Simulation summary

## C₁₁H₁₁CdNO₅ (P-1)
r2SCAN+rVV10 results
linear pressure coefficient of Eg: -124 meV/GPa
theoretical derivative of the band gap with respect to ln V: 1.51 eV
theoretical V(∂Eg^dir/∂V): 1.36 eV
bulk modulus B: 12.1 GPa

## Cu₃In₃O₈ (P2₁/c)
r2SCAN results
linear pressure coefficient of Eg: 5.3 meV/GPa
theoretical derivative of the band gap with respect to ln V: -0.75 eV
theoretical V(∂Eg^dir/∂V): -1.31 eV
logarithmic volume derivative of the magnetic moment: 0.21
bulk modulus B: 141 GPa

## Ca₂YAgSe₄ (P2/m)
r2SCAN+rVV10 results
linear pressure coefficient of Eg: -52.2 meV/GPa
theoretical derivative of the band gap with respect to ln V: 3.17 eV
theoretical V(∂Eg^dir/∂V): 2.16 eV
bulk modulus B: 60.8 GPa

## CuInSeS (I2₁2₁2₁)
r2SCAN results
linear pressure coefficient of Eg: 43.0 meV/GPa
theoretical derivative of the band gap with respect to ln V: -2.89 eV
theoretical V(∂Eg^dir/∂V): -2.89 eV
bulk modulus B: 67.1 GPa

## Ca3Mn2O7 (Cmcm)
r2SCAN+U results
linear pressure coefficient of Eg: 24.6 meV/GPa
theoretical derivative of the band gap with respect to ln V: -4.12 eV
theoretical V(∂Eg^dir/∂V): -4.12 eV
logarithmic volume derivative of the magnetic moment: 0.45
bulk modulus B: 167 GPa

## KBCl₄ (P2₁/m)
r2SCAN+rVV10 results
linear pressure coefficient of Eg: 176 meV/GPa
theoretical derivative of the band gap with respect to ln V: -2.13 eV
theoretical V(∂Eg^dir/∂V): 0.99 eV
bulk modulus B: 12.1 GPa

## Ba3HfTi2O9 (P-3m1)
r2SCAN results
linear pressure coefficient of Eg: 16.8 meV/GPa
theoretical derivative of the band gap with respect to ln V: -2.97 eV
theoretical V(∂Eg^dir/∂V): -1.97 eV
bulk modulus B: 176 GPa

## Ba₂AlGeP (P2₁/m)
r2SCAN+rVV10 results
linear pressure coefficient of Eg: 7.4 meV/GPa
theoretical derivative of the band gap with respect to ln V: -0.24 eV
theoretical V(∂Eg^dir/∂V): 1.63 eV
bulk modulus B: 31.7 GPa

## alpha-SrSiO3 (C2/c)
r2SCAN results
linear pressure coefficient of Eg: 52.7 meV/GPa
theoretical derivative of the band gap with respect to ln V: -4.13 eV
theoretical V(∂Eg^dir/∂V): -3.83 eV
bulk modulus B: 78.4 GPa
experiment: SrSiO3 (Pm-3m): bulk modulus 211 GPa (diamond-anvil cell P-V data)

## RbCrCl₃ (C2/c)
r2SCAN+U+rVV10 results
linear pressure coefficient of Eg: -98.9 meV/GPa
theoretical derivative of the band gap with respect to ln V: 1.95 eV
theoretical V(∂Eg^dir/∂V): 1.65 eV
logarithmic volume derivative of the magnetic moment: 0.10
bulk modulus B: 19.7 GPa

## β-Si₃N₄
r2SCAN results
linear pressure coefficient of Eg: 14.8 meV/GPa
theoretical derivative of the band gap with respect to ln V: -3.78 eV
theoretical V(∂Eg^dir/∂V): -3.99 eV
bulk modulus B: 255 GPa
experiment: bulk modulus 270 GPa (equation of state)

## SrCo2O4 (Pmmn)
r2SCAN+U results
linear pressure coefficient of Eg: 8.7 meV/GPa
theoretical derivative of the band gap with respect to ln V: -1.36 eV
theoretical V(∂Eg^dir/∂V): -0.80 eV
bulk modulus B: 156 GPa

## FrTlF₂ (C2/m)
r2SCAN results
linear pressure coefficient of Eg: 1.9 meV/GPa
theoretical derivative of the band gap with respect to ln V: -0.03 eV
theoretical V(∂Eg^dir/∂V): 0.03 eV
bulk modulus B: 14.5 GPa

## InSiS₃ (C2/m)
r2SCAN+rVV10 results
linear pressure coefficient of Eg: -73.2 meV/GPa
theoretical derivative of the band gap with respect to ln V: 2.13 eV
bulk modulus B: 29.1 GPa

## KLiBeF₄ (P6₃)
r2SCAN results
linear pressure coefficient of Eg: 89.1 meV/GPa
theoretical derivative of the band gap with respect to ln V: -3.37 eV
theoretical V(∂Eg^dir/∂V): -3.62 eV
bulk modulus B: 37.8 GPa

## Sb₂O(SO₄)(TeO₃) (P-1)
r2SCAN results
linear pressure coefficient of Eg: -24.3 meV/GPa
theoretical derivative of the band gap with respect to ln V: 0.90 eV
bulk modulus B: 37.0 GPa